Computed values

Task: estimate the HSEsol result for a sheet of tin(II) bromide (P3̄m1, trigonal) (layer count 1).
Answer: calculated minimum direct energy gap 3.382 eV
As measured, bulk SnBr2 (Pnma) has a band gap of 3.4 eV (powder, 300 K, diffuse reflectance).

Q: What does HSE06 hybrid DFT give for the (100) face of cadmium mercury zinc telluride CdHg₂Zn₂Te₅ (I4̄m2, tetragonal) (8.9 Å thick film)?
A: The calculated minimum direct energy gap is 1.666 eV.

Task: estimate the HSEsol+SOC result for the (010) surface of BaO3 (Aea2) (10.7 Å film).
Answer: calculated minimum direct energy gap 4.256 eV

Q: What does HISS give for ScNbN2 (P63/mmc)?
A: The calculated minimum direct energy gap is 0.671 eV.

Q: What does r2SCAN+rVV10 give for the (001) face of hafnium(IV) nitride (C2/m, monoclinic) (16.2 Å thick film)?
A: The calculated minimum direct energy gap is 1.507 eV.
As measured, bulk Hf3N4 (I-43d) has a band gap of 2.05 eV (soft X-ray absorption and emission spectroscopy).

Task: estimate the HSE06 hybrid DFT result for the cesium ytterbium iodide CsYbI₃ (Pnma, orthorhombic) (remark: 4f levels left out).
Answer: calculated minimum direct energy gap 4.926 eV

Task: estimate the HSE12s result for a sheet of zirconium tin selenide ZrSnSe₄ (Cmc2₁, orthorhombic) (layer count 1).
Answer: calculated minimum direct energy gap 1.533 eV

Q: What does HSE06 hybrid DFT give for the (010) face of cesium tetrafluoroborate (Pnma, orthorhombic) (8.7 Å thick film)?
A: The calculated minimum direct energy gap is 8.905 eV.